Computed values

In experiments on Ba2ScSbO6 (Fm-3m), the band gap is 4.2 eV (powder, diffuse reflectance).
Q: What does DFT-r2SCAN give for tetragonal Ba2ScSbO6 [P4/mmm]?
A: The computed widest gap near the Fermi level is 1.202 eV and the computed gap between filled and empty levels is 1.202 eV.

Q: What does DFT-PBEsol give for neutral selenium on the sulfur site (site 1 of 2) in trigonal Cd2SSe [P3m1] (32-atom cell)?
A: The computed widest gap near the Fermi level is 0.635 eV and the computed gap between filled and empty levels is 0.635 eV.

As measured, undoped AgCuS (room-temperature orthorhombic (beta), Cmc21) has a band gap of 0.9 eV (optical diffuse reflectance).
Task: estimate the LAK result for a selenium-for-sulfur substitution in orthorhombic AgCuS [Pnma] (1 in 8).
Answer: computed widest gap near the Fermi level 0.767 eV and computed gap between filled and empty levels 0.767 eV

Task: estimate the DFT-PBEsol result for the neutral molybdenum self-interstitial in trigonal CdSiMoO6 [P312] (27-atom cell).
Answer: computed widest gap near the Fermi level 0.923 eV and computed gap between filled and empty levels 0.000 eV